Computed values

At the r2SCAN level, monoclinic K3Eu(PO4)2 [P2_1/m, #11] shows a bulk modulus of 57 GPa. At the r2SCAN level, RhCu47Sn16 [Cm] shows a bulk modulus of 125 GPa. According to r2SCAN, orthorhombic ZrFeSi2 [Cmce, #64] has a bulk modulus of 140 GPa. According to r2SCAN+U, CuV2O6 [P-1] has a bulk modulus of 39 GPa. At the r2SCAN+rVV10 level, tetragonal MgAl2GeN4 [I-42m, #121] shows a bulk modulus of 191 GPa. According to r2SCAN, hexagonal Hf3GeC2 [P6_3/mmc, #194] has a bulk modulus of 185 GPa. At the r2SCAN level, orthorhombic Hf5BN4 [Cmcm, #63] shows a bulk modulus of 263 GPa. At the r2SCAN+rVV10 level, Sr4Ca3Al5 [P63/mmc] shows a bulk modulus of 23 GPa. At the r2SCAN level, orthorhombic Ti5Co6Al [Immm, #71] shows a bulk modulus of 166 GPa. At the r2SCAN+rVV10 level, trigonal Cs3As2Cl9 [P-3m1, #164] shows a bulk modulus of 17 GPa. According to r2SCAN+rVV10, triclinic PtSb15Si16Te48 [P1, #1] has a bulk modulus of 25 GPa. At the r2SCAN level, TaNbSe [P4/nmm] shows a bulk modulus of 64 GPa. According to r2SCAN, triclinic NaCa2Ge3O8(OH) [P-1, #2] has a bulk modulus of 80 GPa. According to PBEsol, tetragonal CaRhSi3 [I4mm, #107] has a bulk modulus of 112 GPa. According to r2SCAN, triclinic Mg4Al3Os(HPO4)4(PO4)4·8H2O [P1, #1] has a bulk modulus of 45 GPa. According to r2SCAN+rVV10, tetragonal Ba6Zn2Ga [I4/mmm, #139] has a bulk modulus of 16 GPa. According to r2SCAN+rVV10, Hg2Mo2TeO9 [P21/c] has a bulk modulus of 55 GPa. At the r2SCAN+U level, triclinic zinc metavanadate (ZnV2O6) [P-1, #2] shows a bulk modulus of 97 GPa. Measurements on ZnV2O6 (monoclinic ambient phase, C2/m) find a bulk modulus of 129 GPa (300 K, high-pressure synchrotron powder XRD). According to r2SCAN, tetragonal CeRh2Au [P4/mmm, #123] has a bulk modulus of 166 GPa. At the r2SCAN+rVV10 level, orthorhombic rubidium chromate (Rb2CrO4) [Pnma, #62] shows a bulk modulus of 32 GPa. According to LDA, BaNiGe [Pnma] has a bulk modulus of 51 GPa. According to r2SCAN+U, perovskite Mn2FeSbO6 has a bulk modulus of 186 GPa. According to r2SCAN, monoclinic Pb2Mg(BO3)2 [C2/c, #15] has a bulk modulus of 70 GPa. At the r2SCAN+rVV10 level, NiAs-type MgTe [P63/mmc] shows a bulk modulus of 52 GPa. According to r2SCAN+U, YMoF6 [R-3] has a bulk modulus of 6 GPa. According to r2SCAN, orthorhombic Ba3Pt2Zn [Pnma, #62] has a bulk modulus of 33 GPa. At the r2SCAN level, orthorhombic zirconium monogermanide (ZrGe) [Cmcm, #63] shows a bulk modulus of 131 GPa. At the r2SCAN+rVV10 level, monoclinic Li2SnSe3 [Cc, #9] shows a bulk modulus of 30 GPa. According to r2SCAN, spinel magnesium gallate [Fd-3m, #227] has a bulk modulus of 186 GPa. Experiment gives it a bulk modulus of 192 GPa (spinel, single crystal, 298 K, derived from measured elastic stiffnesses). According to r2SCAN+rVV10, cubic Ta3Cr3N [Fd-3m, #227] has a bulk modulus of 266 GPa. At the r2SCAN level, orthorhombic Ca3Ir2In2 [Pbcm, #57] shows a bulk modulus of 61 GPa. At the r2SCAN level, tetragonal La4Al3O10 [I4/mmm, #139] shows a bulk modulus of 195 GPa.